Calculations on GaAlAsSb (space group Cm) with HSE06@PBE yield a calculated energy band gap of 0.91 eV. Calculations on monoclinic Cs₅RbBr₆ (space group No. 10) with r2SCAN yield a calculated energy band gap of 4.77 eV. With GW (G0W0 from PBE), we obtain for cubic titanium orthosilicate (space group No. 216) (at 1.5 GPa) a calculated energy band gap of 7.18 eV. With PBEsol0, we obtain for trigonal Cd₄S₃Te (space group No. 156) ((0001) biaxial strain, ε = -2.4%) a calculated energy band gap of 0.89 eV. Calculations on tetragonal LiCaGaP₂ (space group No. 119) with PBEsol yield a calculated energy band gap of 0.44 eV. Calculations on a sheet of BP with PBEsol0 yield a calculated energy band gap of 1.94 eV. With PBEsol, we obtain for diamond cubic tin ((001) biaxial strain, ε = -1%) a calculated energy band gap of 0.00 eV. In the lab, unstrained Sn (α, Fd-3m) shows a band gap of 0.0 eV (300 K). Calculations on rhombohedral CdZnSe₂ (space group No. 160) with HSE06@PBE yield a calculated energy band gap of 1.59 eV. When CdZnSe2 (alloy, F-43m) is measured, the band gap is 2.1 eV (experimental value quoted from Adachi's 2009 compilation). With SCAN, we obtain for hexagonal TiReTe₄ (space group No. 187) a calculated energy band gap of 0.00 eV. With PBE, we obtain for tetragonal IrCo₂NiGe₂ (space group No. 115) a calculated energy band gap of 0.00 eV. Calculations on trigonal Al₃PAsSb (space group No. 156) (lattice fixed to that of Ga₃PAsSb) with MS2 yield a calculated energy band gap of 0.94 eV. Calculations on a 2D sheet of molybdenum diselenide (under an in-plane biaxial strain of -1%) with HSE06@PBE yield a calculated energy band gap of 2.00 eV.